monoclinic Sn2Ge3SSe4 (Cm) was studied in PET-OMat-S (machine-learned potential) (remark: without LO-TO splitting), where its highest Γ-point phonon frequency equals 227 1/cm.
Within DFT-PBEsol, trigonal ordered In0.5Ga0.5As (P3m1) ((11-20) plane strained biaxially by +1.5%) (remark: without LO-TO splitting) is found to have a highest Γ-point phonon frequency of 235 1/cm.
cubic magnesium osmium nitride Mg4OsN4 (P-43m) was studied in PET-OMat-S (machine-learned potential) (remark: without LO-TO splitting), where its highest Γ-point phonon frequency equals 578 1/cm.
Within PET-OMat-S (machine-learned potential), low cristobalite (SiO2) (pressure: 3 GPa) (remark: without LO-TO splitting) is found to have a highest Γ-point phonon frequency of 1142 1/cm. Experiment gives SiO2 (P41212) at ambient pressure a highest zone-centre phonon of 1196 cm⁻¹ (powder, infrared spectroscopy).